Simulation summary

compound & space group & system & method & remark & result & experiment \\
\hline
Ga4ZnAs4S(11-20) & R3m & - & RPBE & relaxed again to a volume 9% larger than its try's & adsorption energy of atomic carbon at the GGA-RPBE level 4.18 eV & - \\
Pd6P & P21/c & - & r2SCAN & - & average volume per atom 15.0 Å^3/atom & volume = 14.72 Å³/atom (diffraction) \\
IrSb2 & Pa-3 & - & r2SCAN & - & crystallographic density D_x 10.80 g/cm^3; E_hull (compound itself excluded from the hull) 155 meV per atom; atomization energy per atom 4.33 eV/atom; DOS(E_F) 0.85 per eV per atom & IrSb2 (P21/c): density = 10.98 g/cm³ (300 K) \\
In5La3O12 & Ia-3d & - & r2SCAN (on a learned potential's structures, which DFT didn't relax again where its forces were small, with any size correction from that potential's own relaxations) & - & migration energy E_m of Cu_i along the easiest route 0.771 eV & - \\
Ni2BaGe & Pmmn & compare: mixture & BEEF-vdW & - & E_f (BEEF-vdW) -0.394 eV/atom; formation energy uncertainty from the BEEF-vdW ensemble 0.078 eV/atom; spread in the energy relative to the mixture of competing phases 30 meV per atom; proportion of ensemble members predicting it to be more stable than the competing-phase mixture 64 % & - \\
SrLiAs & Pnma & - & r2SCAN & - & shear modulus 29 GPa; Young's modulus (Y) 71 GPa & - \\
Al2Sr2O5(3 1 0) & Ima2 & - & r2SCAN & - & γ_surf 1.21 J m⁻² & - \\
Zn2Ca3P4 & C2/m & - & r2SCAN & - & crystallographic density D_x 3.41 g/cm^3; E_hull (compound itself excluded from the hull) 27 meV per atom; atomization energy per atom 3.54 eV/atom & - \\
Hf2Zr3N4 & C2/m & (31-2) surface, slab: large & r2SCAN & - & H adsorption energy (r2SCAN) -0.63 eV & - \\
PdY5Se4 & C2/m & - & r2SCAN & - & formation energy per atom -1.80 eV/atom & - \\
NbHfN & P4/nmm & - & r2SCAN & - & average volume per atom 14.1 Å^3/atom & - \\
Hf8GeTe7Se32 & C2/m & - & LDA & - & formation energy per atom -0.64 eV/atom & - \\